{"formula": "SnGeSe2", "sg": "Pmn21", "xc": "rVV10", "formation enthalpy [eV atom⁻¹]": -0.36}
{"formula": "HfZr3Au6In6", "sg": "#121", "xc": "PBE", "average DOS within approximately ±0.4 eV of the Fermi level [states/eV per atom]": 0.648}
{"formula": "Na2La2Sb2O", "sg": "#44", "case": "(100) facet, 9.4 Å film", "xc": "PBE", "E_surf [J/m^2]": 0.52}
{"formula": "NiAgIn3", "sg": "#156", "xc": "PBE", "average DOS within approximately ±0.2 eV of the Fermi level [states/eV per atom]": 0.285, "Hill-averaged shear modulus GH [GPa]": 26.75, "Hill-averaged Young's modulus [GPa]": 70.70, "c11 [GPa]": 91.93, "c12 [GPa]": 55.87, "c13 [GPa]": 40.09}
{"formula": "InTe", "sg": "#12", "case": "(010) facet, 6.7 Å film", "xc": "PBE+D3(BJ)", "remark": "doubtful: it includes the strain energy of another functional's geometry", "E_surf [J/m^2]": 0.60}
{"formula": "Pd3P2S8", "sg": "#164", "case": "isolated sheet, 1 layer", "xc": "PBE+D3(BJ)", "cleaving energy [J/m^2]": 0.43}
{"formula": "LuNi2B2C", "sg": "#139", "case": "(100) facet, 6.9 Å film", "xc": "PBE", "average DOS within approximately ±0.2 eV of the Fermi level [states/eV per atom]": 0.509}
{"formula": "CdInAlO4", "sg": "#8", "case": "neutral Cd-site vacancy, under -1.6% of biaxial strain in the (11-20) plane (on the ordered crystal's own axes), 28-atom cell, from the pure elements", "xc": "PBEsol", "formation energy [eV]": 4.84}
{"formula": "HfNbTi2O8", "sg": "#47", "case": "neutral O-site vacancy (next to 2 Nb and 1 Ti), 36-atom cell", "xc": "r²SCAN", "average DOS within approximately ±0.4 eV of the Fermi level [states/eV per atom]": 0.219}
{"formula": "Ga2TeSe", "sg": "#160", "case": "isolated sheet, 3 layers", "xc": "PBE0@PBE", "theoretical band gap [eV]": 1.72, "measured": "GaTe0.5Se0.5 (alloy, monoclinic, C2/m): band gap 1.8 eV (nanostructure, photoluminescence)"}
{"formula": "PbSnO3", "sg": "Cmcm", "case": "neutral Pb-on-Sn antisite, 30-atom cell, from the pure elements", "xc": "r2SCAN+D3(BJ)", "formation energy [eV]": 2.57}
{"formula": "Na2CuInP2", "case": "(001) thin film, about 7 Å thick, with Li for the outermost Na", "xc": "r2SCAN+D3(BJ)", "EA [eV]": 2.55}